Computed values

Task: estimate the PBEsol result for MnFe3Co3Pt [Pmm2].
Answer: density of states within about 0.2 eV of the Fermi level 0.896 states/eV per atom, spin polarisation near the Fermi level -11.63 % and largest spin moment on one atom 2.765 μB

Task: estimate the r2SCAN result for TaFe2B [Cmcm].
Answer: computed band gap 0.00 eV

Task: estimate the PBEsol result for β-HgS [F-43m].
Answer: volume 25.5 Å³ per atom
Experimentally, it has a volume of 25.05 Å³/atom (diffraction).

Q: What does PET-OMat-S (machine-learned potential) give for PtCo3 [Pm-3m]?
A: The shear modulus (Hill average) is 100.5 GPa, the Young's modulus (Hill average) is 234.7 GPa, the elastic constant C11 is 199.8 GPa, the elastic constant C12 is 76.79 GPa, the elastic constant C44 is 139.6 GPa and the Poisson's ratio (Hill average) is 0.168.

Task: estimate the MACE-MPA-0 (machine-learned potential) result for Ti6Co5Pd [Immm, no. 71] (remark: without LO-TO splitting).
Answer: highest zone-center phonon 282 cm⁻¹

Q: What does PBEsol+DMFT give for WV2S2Se4 [Cm] (on the lattice of WMo2S2Se4)?
A: The computed band gap is 0.00 eV.

Task: estimate the LDA result for Rb2CdTiO4 [I-4, no. 82] (remark: doubtful).
Answer: hole mass (harmonic mean over directions) 3.078 m_e

Q: What does PBEsol give for Cd3ZnSSe3 [P3m1, no. 156] (-0.75% uniaxial strain along [1-100])?
A: The energy relative to the unstrained cell is 0.258 meV/atom and the uniaxial stress, positive in tension is -0.330 GPa.